{"compound": "strontiofluorite (strontium fluoride)", "method": "r²SCAN", "volume [Å³/atom]": 16.2, "observed": "volume 16.26 Å³/atom (diffraction)"}
{"compound": "Rb2SeO2F4", "space_group": "I4/mmm", "method": "GGA-PBEsol", "formation energy [eV/atom]": -1.89}
{"compound": "Na3H2At", "space_group": "I4/mmm", "system": "-1% biaxial strain in the (001) plane", "method": "GGA-PBEsol", "calculated band gap [eV]": 3.16}
{"compound": "LaAlCO", "space_group": "P63mc", "method": "r²SCAN", "remark": "doubtful: two programs disagree under PBEsol", "lattice thermal conductivity along the c axis at 300 K [W/(m K)]": 10.61}